DFT results

Measurements on unstrained MgAl2O4 (Fd-3m) find a volume of 9.42 Å³/atom (diffraction). With rigid-ion Morse (force field), we obtain for MgAl2O4 spinel (space group Fd-3m) (-1% uniaxial strain along [110]) an atomic volume of 9.4 A^3/atom.
Calculations on Zr2SnPtTe8 (space group P3m1, trigonal) with r2SCAN+D3(BJ) yield an atomic volume of 29.8 A^3/atom.
With PET-OMAD-S (machine-learned potential), we obtain for tantalum monosulfide (space group P-6m2, hexagonal) an atomic volume of 15.0 A^3/atom.
With r2SCAN+SOC, we obtain for SrCu (space group R-3m, rhombohedral) (-2% uniaxial strain along [0001]) an atomic volume of 30.7 A^3/atom.
Calculations on TaNbSiGe (space group Pmm2, orthorhombic) with HSE03 yield an atomic volume of 16.3 A^3/atom.
With GFN1-xTB (tight binding), we obtain for Ge5C3 (space group R3m, rhombohedral) an atomic volume of 16.1 A^3/atom.
With DFT-PBEsol, we obtain for Ba3PdO4 (space group I4/mmm, tetragonal) an atomic volume of 17.6 A^3/atom.
With hybrid DFT (HSE06), we obtain for WVC2 (space group P-6, hexagonal) an atomic volume of 10.4 A^3/atom.
Calculations on Ba3BSbO3 (space group P63/mmc, hexagonal) with PET-OMat-S (machine-learned potential) yield an atomic volume of 25.6 A^3/atom.
Calculations on Sr2PdCu (space group R3m, rhombohedral) (-3% biaxial strain in the (11-20) plane) with CHGNet 0.3.0 (machine-learned potential) yield an atomic volume of 30.8 A^3/atom.
Calculations on ordered Ge0.7Si0.3 (space group R3m, rhombohedral) with DFT (r2SCAN) yield an atomic volume of 21.9 A^3/atom.
In the lab, ScPt2Sn (Fm-3m) shows a volume of 17.28 Å³/atom (diffraction). With r2SCAN+SOC, we obtain for ScPt2Sn (space group I4/mmm) an atomic volume of 17.7 A^3/atom.
Calculations on ordered In0.4Al0.6P (space group I-4m2, tetragonal) with hybrid DFT (HSE06) yield an atomic volume of 22.5 A^3/atom.
With PET-OMat-S (machine-learned potential), we obtain for GaScIn2N4 (space group Cmmm, orthorhombic) an atomic volume of 11.9 A^3/atom.
With DFT (r2SCAN), we obtain for MgGeSe2 (space group P-3m1, trigonal) an atomic volume of 21.9 A^3/atom.
As measured, unstrained AuCu (P4/mmm) has a volume of 14.39 Å³/atom (diffraction). Calculations on L10 AuCu (space group P4/mmm, tetragonal) (-1.6% uniaxial strain along [001]) with N12 yield an atomic volume of 14.5 A^3/atom.
Measurements on RhSi (P21/c) find a volume of 13.04 Å³/atom (diffraction). Calculations on B20 rhodium silicide (space group P213, cubic) with TM yield an atomic volume of 12.8 A^3/atom.
Measurements on unstrained LuCuSi (P63/mmc) find a volume of 17.33 Å³/atom (diffraction). Calculations on LuCuSi (space group P63mc, hexagonal) (+3% biaxial strain in the (0001) plane) with HSEsol yield an atomic volume of 17.5 A^3/atom.
With r2SCAN+rVV10, we obtain for ZrNiSi2 (space group P4mm, tetragonal) an atomic volume of 14.9 A^3/atom.
Calculations on Ba2AlIn3Se4Te4 (space group Pm, monoclinic) with PET-MAD-S 1.6 (machine-learned potential) yield an atomic volume of 35.0 A^3/atom.
Measurements on unstrained CuGaS2 (I-42d) find a volume of 18.75 Å³/atom (diffraction). With DFT (LDA), we obtain for chalcopyrite copper gallium sulfide (space group I-42d, tetragonal) (-2% uniaxial strain along [110]) an atomic volume of 17.7 A^3/atom.
With r2SCAN+SOC, we obtain for ZrHfNbN3 (space group P3m1, trigonal) (-2.25% biaxial strain in the (0001) plane) an atomic volume of 11.2 A^3/atom.
With hybrid DFT (HSE06), we obtain for InB2AsSb2 (space group P3m1, trigonal) an atomic volume of 21.4 A^3/atom.
Calculations on Ga2B2N2SbAs (space group Cm) with vdW-DF-cx yield an atomic volume of 14.2 A^3/atom.
Calculations on RhGe2 (space group Fm-3m, cubic) with OFR2 yield an atomic volume of 16.9 A^3/atom.
With PET-MAD-S 1.6+D3(BJ) (machine-learned potential), we obtain for CsKLi4AsP (space group Pmm2, orthorhombic) an atomic volume of 23.6 A^3/atom.
With PBEsol0, we obtain for NaGdSe2 (space group R-3m, rhombohedral) (-2.4% biaxial strain in the (0001) plane) an atomic volume of 24.7 A^3/atom.
Calculations on RbKLi2Se2 (space group P4mm) with DFT-PBEsol yield an atomic volume of 24.8 A^3/atom.
As measured, Ag3SbS3 (R3c) has a volume of 21.94 Å³/atom (diffraction). Calculations on pyrargyrite (Ag3SbS3) (space group R3c) with DFT (r2SCAN) yield an atomic volume of 22.8 A^3/atom.
Calculations on CdHg5S2Se4 (space group P1, triclinic) (+1% biaxial strain in the (001) plane) with DFT (r2SCAN) yield an atomic volume of 28.5 A^3/atom.
Calculations on BaMgAl3 (space group F222, orthorhombic) with DFT (r2SCAN) yield an atomic volume of 25.2 A^3/atom.
Calculations on wurtzite BeSe (space group P63mc) with SevenNet-l3i5+D3(BJ) (machine-learned potential) yield an atomic volume of 16.6 A^3/atom.